Calculated properties

Within DFT-LDA, the (11-20) surface of PbSnS2 (space group R-3m) (6.3 Å film) is found to have an E_vac − EF of 4.1 eV. Experiment gives Sn0.5Pb0.5S (alloy, orthorhombic layered (SnS type), Pnma) a work function of 4.2 eV (film, (100) face, UPS). Al9Sr2Ba3 (space group R3m, No. 160) was studied in LAK (remark: doubtful: it includes the strain energy of another functional's geometry), where its mixing energy relative to Sr5Al9 and Ba5Al9 in the R-3m structure equals 22.41 meV/atom. V_Ge[0] (site 4 of 5) in Ge5Si7 (space group P3m1, No. 156) (36-atom host supercell) was studied in DFT-LDA, where its largest local spin magnetic moment μ_spin equals 0.000 μB. The (1 0 0) surface plane of NiPtGeSi (space group Pmn2_1, No. 31) (5.2 Å slab) was studied in DFT (PBEsol), where its E_vac − EF equals 4.6 eV.